First-principles data

When La16Ni8O33 in I-4 is calculated with r²SCAN, the cell volume per atom is 13.3 Å3/atom.

In experiments on Au2Bi (Fd-3m), the volume is 20.87 Å³/atom (diffraction). We ran r²SCAN on cubic Au2Bi in #227 and found that its cell volume per atom is 21.5 Å3/atom.

We ran r²SCAN on a configurationally random alloy of Zn0.125Mg0.875TiO3 in #148 and found that its cell volume per atom is 10.2 Å3/atom.

We ran r²SCAN on half-Heusler MgNiBi and found that its cell volume per atom is 19.9 Å3/atom.

When HfGeSe (P4/nmm) is measured, the volume is 18.61 Å³/atom (diffraction). We ran r²SCAN on tetragonal HfGeSe in #129 and found that its cell volume per atom is 18.8 Å3/atom.

As measured, Cu3VS4 (P-43m) has a volume of 19.59 Å³/atom (diffraction). When sulvanite Cu3VS4 in #215 is calculated with r²SCAN, the cell volume per atom is 19.4 Å3/atom.

When monoclinic InMoO4 in #14 is calculated with r2SCAN+U, the cell volume per atom is 12.0 Å3/atom.

As measured, LaCrO3 (Pnma) has a volume of 11.77 Å³/atom (diffraction). When orthorhombic perovskite lanthanum orthochromite is calculated with r2SCAN+U, the cell volume per atom is 11.8 Å3/atom.

We ran r²SCAN on orthorhombic Sr3CaFe4O12 in #38 and found that its cell volume per atom is 11.0 Å3/atom.

As measured, C7H6N4Zn (C2/c) has a volume of 12.12 Å³/atom (298 K, diffraction). When C7H6N4Zn in C2/c is calculated with r2SCAN+rVV10, the cell volume per atom is 11.7 Å3/atom.

We ran r²SCAN on orthorhombic LaCo5P3 in #63 and found that its cell volume per atom is 13.1 Å3/atom.

When triclinic rhenium selenide sulfide in #2 is calculated with r2SCAN+rVV10, the cell volume per atom is 19.7 Å3/atom.

When a configurationally random alloy of Co2MnGa0.25Sb0.75 in #225 is calculated with r²SCAN, the cell volume per atom is 12.8 Å3/atom.

We ran r2SCAN+rVV10 on monoclinic UHf2S6 in #12 and found that its cell volume per atom is 24.2 Å3/atom.

When monoclinic PdPtS4 in #12 is calculated with r2SCAN+rVV10, the cell volume per atom is 19.7 Å3/atom.

As measured, BeO (P42/mnm) has a volume of 6.97 Å³/atom (diffraction). When β-beryllium monoxide is calculated with r²SCAN, the cell volume per atom is 7.1 Å3/atom.